Q: What does HSE06+D3 give for α-gallium oxyhydroxide [Pnma, orthorhombic]?
A: The computed lowest direct bandgap is 5.67 eV, the computed SOC-corrected band gap is 5.67 eV, the theoretical density is 5.31 g/cc and the formation energy with respect to competing phases is -15 meV atom⁻¹.
In the lab, GaO(OH) (Pnma) shows a density of 5.2 g/cm³ (orthorhombic). In the lab, GaO(OH) (Pnma) shows a band gap of 4.9 eV (nanostructure, UV-vis absorption) and a band gap of 5.27 eV (film).

Task: estimate the HSE06 result for Cs2CuAlCl5F [P-1, triclinic].
Answer: computed lowest direct bandgap 4.88 eV, computed SOC-corrected band gap 4.78 eV, theoretical density 2.46 g/cc and formation energy with respect to competing phases 26 meV atom⁻¹

Task: estimate the HSE06 result for Mg27Te23S4 [F-43m, cubic].
Answer: computed lowest direct bandgap 2.89 eV

Task: estimate the HSE06 result for MgTe (magnesium telluride) [Pm-3n, cubic].
Answer: computed lowest direct bandgap 3.00 eV and computed SOC-corrected band gap 2.88 eV
Experimentally, MgTe (F-43m) has a band gap of 3.6 eV. Experimentally, MgTe (phase not stated) has a band gap of 3.49 eV.